Calculated properties

1. OPtTi3 [Pm-3m, No. 221]: AM05 density of states within about 0.2 eV of the Fermi energy 1.104 states/eV per atom, maximum site-projected spin moment 0.000 μ_B
2. CsI6MnSc [P312, No. 149], (0001) in-plane biaxial strain of +3%: B1WC maximum site-projected spin moment 4.473 μ_B
3. cubic perovskite CaO3Ti: DFT-PBEsol theoretical density 3.973 g/cc, ⟨dNN⟩ 2.081 Å, lattice parameter a 3.844 Å, shortest Ti nearest-neighbor distance 1.922 Å [experiment: a = 3.897 Å (cubic perovskite); CaO3Ti (Pnma): density 4.1 g/cm³ (293 K)]
4. TiWAl6 [C2/m], -1% uniaxial strain along [100]: DFT-r2SCAN cell volume per atom 15.0 A^3/atom
5. Cl3Sc [Pmmn, No. 59], constrained to the YCl3 lattice: optPBE-vdW median of the energy distribution of optical transitions 6.264 eV
6. AgAl4Ba2Mg [C2/m, No. 12], uniaxially strained by +1.6% along [010]: r2SCAN+SOC density of states within about 0.2 eV of the Fermi energy 0.607 states/eV per atom
7. Mo2Se8SnZr [P2/m, No. 10]: rev-vdW-DF2 density of states within about 0.4 eV of the Fermi energy 0.477 states/eV per atom
8. CuF3 [C2/m, No. 12], applied [010]–[001] shear of +1.5%: MACE-MPA-0+D3(BJ) (machine-learned potential) strain energy 0.087 meV per atom, shear stress 0.145 GPa
9. Al3Cu2 [P-3m1, No. 164], (10-10) in-plane biaxial strain of -0.8%: DFT-r2SCAN cell volume per atom 14.4 A^3/atom
10. β-MgMoO4 [C2/m, No. 12], uniaxially strained by +4.5% along [100]: DFT-HSE06 cell volume per atom 13.7 A^3/atom [experiment: unstrained MgMoO4 (C2/m): volume 13.23 Å³/atom (293 K, diffraction)]
11. Bi2GeSb2SnTe8 [Pm, No. 6]: r2SCAN+rVV10 effective mass of electrons 0.11 m_0
12. La8Sb3As2S3 [C2/m], +1% uniaxial strain along [001], other dimensions held: DFT-r2SCAN ⟨dNN⟩ 3.099 Å, minimum first-shell distance around La 3.057 Å, longest center-to-vertex distance in the La coordination polyhedron 3.206 Å
13. Br2Ca [Pnma, No. 62]: DFT-HSE06 incompressibility 11 GPa
14. PSnTe3 [Pm, No. 6], ordered Pm structure with 67% unlike-atom pairs: DFT-r2SCAN density of states within about 0.4 eV of the Fermi energy 0.323 states/eV per atom
15. RbCuInF6 [P-31c]: DFT-r2SCAN cell volume per atom 17.5 A^3/atom
16. GeSn5N8 [F-43m]: PET-OMAD-S (machine-learned potential) cell volume per atom 12.6 A^3/atom
17. Co2HfIn2Ir2Zr [P-4m2, No. 115]: LDA (VWN) density of states within about 0.2 eV of the Fermi energy 0.615 states/eV per atom, spin polarization near EF 5.96 %, maximum site-projected spin moment 0.774 μ_B
18. V2TaNbO8 [Cmm2], spins ferromagnetic: DFT-r2SCAN maximum site-projected spin moment 1.823 μ_B
19. NaRb3S2 [P-4m2, No. 115]: HLE16 mean high-frequency relative permittivity 2.585, static refractive index n(0) averaged over directions 1.608
20. AlRu9 [P-6m2, No. 187], (11-20) biaxial strain, ε∥ = -1.5%, ε⊥ = 0: PET-OMat-S (machine-learned potential) strain energy 13.58 meV per atom, average in-plane normal stress (+ tensile, − compressive) -10.92 GPa
21. AuPd2Sn4 [R-3m, No. 166], P = 2.5 GPa: WC density of states within about 0.2 eV of the Fermi energy 0.337 states/eV per atom
22. Pt3SnY3 [Cmcm, No. 63]: DFT-PBEsol lowest zone-centre optic mode frequency (negative when imaginary) 36.92 cm⁻¹
23. Ca2O6WZn [Fm-3m, No. 225]: DFT-PBEsol incompressibility 158 GPa
24. Ru2Si4TaTi [P4mm, No. 99]: r2SCAN-L calculated energy gap 0.00 eV